Computed values

CrAgS$_2$ (R-3m) / DFT (PBE) / volume: 19 Å³ per atom [measured: CrAgS2 (R3m): volume = 18.11 Å³/atom (diffraction)]
Ac6CoInGa (Immm) / r2SCAN meta-GGA / volume: 36 Å³ per atom
FeF$_2$ (C2/m) / r²SCAN+U / volume: 13 Å³ per atom [measured: FeF2 (P42/mnm): volume = 12.17 Å³/atom (diffraction)]
Ta3S2 (Aem2) / r2SCAN meta-GGA / volume: 18 Å³ per atom [measured: volume = 18.05 Å³/atom (diffraction)]
IrCrSbO$_6$ (P-42$_1$m) / r2SCAN meta-GGA / volume: 11 Å³ per atom
YLaCl$_6$ (P-3) / r2SCAN meta-GGA / volume: 26 Å³ per atom
Ga$_2$MnSb$_2$ (Ibam) / r²SCAN+rVV10 / volume: 21 Å³ per atom
Mn$_2$BC$_2$ (I4/mmm) / r2SCAN meta-GGA / volume: 13 Å³ per atom
ScCuS$_2$ (P3m1) / r²SCAN+D3 / volume: 18 Å³ per atom [measured: volume = 18.40 Å³/atom (diffraction)]
CoCs$_3$F$_6$ (C2/m) / r²SCAN+U / volume: 21 Å³ per atom
Fe$_2$CuLi$_6$O$_{10}$ (C2/m) / r²SCAN+U / volume: 9 Å³ per atom
Co$_4$BaRa$_3$O$_{12}$ (Cm) / r²SCAN+U / volume: 13 Å³ per atom